DFT results

formula; symmetry; case; theory; remark; result; expt.
Ca3InO; Pm-3m; -; SOGGA11; -; volume 25 Å³ per atom; -
Ag3AuSe2; R-3m; -; MACE-MPA-0 (machine-learned potential); -; energy of formation 0.0 eV per atom; Ag3AuSe2 (I4132): formation enthalpy -77.17 kJ/mol (powder, 298.15 K, EMF of solid-state galvanic cells)
alpha-VIr; Cmmm; +1.2% uniaxial strain along [010]; GGA-PBEsol; without LO-TO splitting; top optical phonon 337 cm⁻¹; -
CaLa2Se3; P-3m1; -; HSE; -; bulk modulus 63 GPa; -
Ag6SbAsO8; P23; -; HISS; -; "shear modulus (Hill average) 14.45 GPa; Young's modulus (Hill average) 40.78 GPa; highest zone-centre vibration of the computed cell 832.6 cm⁻¹; Poisson's ratio (Hill average) 0.411; longitudinal speed of sound in a polycrystal 3.794 km/s; transverse speed of sound in a polycrystal 1.472 km/s"; -
ordered BiSbS0.5Se0.5Te2; Cm; -1% strain applied along the [001] axis; HSE06+D3(BJ); -; calculated smallest direct gap 0.837 eV; -
aluminium nitride (AlN); R3m; -; HSE; -; calculated smallest direct gap 5.562 eV; AlN (F-43m): smallest direct gap 5.93 eV (film, spectroscopic ellipsometry)
CaZnPH; R-3m; -; HSE; -; calculated band gap 1.6 eV; -
BaPbCdO2Br2; Cm; -; revM06; -; calculated band gap 5.5 eV; -
ordered SnSSe0.5Te0.5; P1; -; HSE06+D3(BJ); -; calculated band gap 0.4 eV; -
WZrGe2; P-6m2; at the lattice parameters of WTiGe2; GGA-PBEsol; -; resistivity times mean free path, ρλ (along c) 27.91 10⁻¹⁶ Ω m²; -
Sr2Rh; Fm-3m; -; GGA-PBEsol; -; volume 31 Å³ per atom; -
ordered Ba0.5Ca0.5Mo2O4; Amm2; +3.6% strain along [001], no Poisson relaxation; GGA-PBEsol; -; lowest optical phonon at the zone centre (negative if imaginary) 81.36 cm⁻¹; -
Ba2LaZrO6; C2/m; at 8 GPa; GGA-PBEsol; -; lowest optical phonon at the zone centre (negative if imaginary) 61.56 cm⁻¹; -
BaAg2AlSn; Imm2; -; GGA-PBEsol; -; bulk modulus 57 GPa; -
ZrTa2AlC2; P63/mmc; -; HSE; doubtful: it includes the strain energy of another functional's geometry; energy of formation -0.8 eV per atom; -
InGa6P4Sb3; Cm; at the lattice parameters of InGa6As4Sb3; GGA-PBEsol; without LO-TO splitting; top optical phonon 321 cm⁻¹; -
ordered Sc0.2In0.6Ga0.2N; R3m; (0001)-plane biaxial strain: -1.5%; HSE; -; "lattice constant a 3.391 Å; lattice constant c 42.54 Å; density 6.222 g/cm³; mean distance to the nearest neighbour 2.060 Å; shortest distance from In to its first shell of neighbours 2.115 Å; longest distance from In to its first shell of neighbours 2.168 Å"; -
ScPtZn; P-62m; -; PET-MAD-S 1.6 (machine-learned potential); -; "elastic constant C44 48.30 GPa; Poisson's ratio (Hill average) 0.384; longitudinal speed of sound in a polycrystal 4.012 km/s; transverse speed of sound in a polycrystal 1.739 km/s; elastic Debye temperature 226.7 K"; -
V3C2N; Immm; -; HISS; -; calculated band gap 0.0 eV; -
MnCoIrSn; Pmmm; -; MS-B86bl; doubtful: it relaxed to a cell whose proportions differ from the given one's by over 8%; net moment 1.3 μB per atom; -
MgZn3Se2STe; Pm; -; r²SCAN; -; "hole mass (harmonic mean over directions) 0.305 m_e; highest zone-centre vibration of the computed cell 312.6 cm⁻¹; energy of mixing from MgZn3Se3Te and MgZn3S3Te in the Amm2 structure 8.273 meV/atom"; -
Hf2V3Co; R-3m; -; MACE-MPA-0 (machine-learned potential); -; "elastic constant C44 49.57 GPa; Poisson's ratio (Hill average) 0.355; longitudinal speed of sound in a polycrystal 4.667 km/s; transverse speed of sound in a polycrystal 2.211 km/s; elastic Debye temperature 296.4 K"; -
ordered In0.75Al0.25P; Pmm2; at the lattice parameters of In3AlAs4; WC; -; calculated smallest direct gap 0.403 eV; In0.75Al0.25P (alloy, P63mc): band gap 2.05 eV (nanostructure, 300 K, cathodoluminescence)
AlPS3Se; P1; (001)-plane biaxial strain: -0.8%; r²SCAN; -; "lattice constant a 5.595 Å; lattice constant b 5.700 Å; lattice constant c 5.927 Å; density 2.725 g/cm³; mean distance to the nearest neighbour 2.118 Å; shortest distance from Al to its first shell of neighbours 2.275 Å"; -
Ta4Rh3Au; I4/mmm; -; rev-vdW-DF2; -; density of states within about 0.4 eV of the Fermi level 0.748 states/eV per atom; -
NbV2Mo; C2; -; HSE; -; volume 15 Å³ per atom; -
Au2AgGa; P4/mmm; -; r²SCAN+rVV10; -; "density of states within about 0.2 eV of the Fermi level 0.334 states/eV per atom; mean Fermi velocity 10.41 10⁵ m/s; Drude plasma energy (mean over directions) 8.317 eV; Drude plasma energy (in the basal plane) 8.613 eV; Drude plasma energy (along c) 7.692 eV; resistivity times mean free path, ρλ (mean over directions) 8.584 10⁻¹⁶ Ω m²"; -
Si4Ge3Sn; Cm; -; HSE; doubtful; calculated band gap 0.3 eV; -
Ta3Cr; P4/mmm; -; r²SCAN; without LO-TO splitting; top optical phonon 210 cm⁻¹; -
LaYO2BrI; Imm2; -; SevenNet-l3i5+D3(BJ) (machine-learned potential); -; bulk modulus 30 GPa; -
chalcopyrite copper aluminium ditelluride; -; -; GGA-PBEsol; -; "lowest optical phonon at the zone centre (negative if imaginary) 57.22 cm⁻¹; mean lattice thermal conductivity at 300 K 12.40 W/(m K); lattice thermal conductivity across the c axis at 300 K 12.50 W/(m K); lattice thermal conductivity along the c axis at 300 K 12.21 W/(m K); mean lattice thermal conductivity at 300 K with a single isotope of each element 12.71 W/(m K)"; thermal conductivity 0.032 W/(cm K) (chalcopyrite), thermal conductivity 5.6 W/(m K) (300 K, less the electrons' part)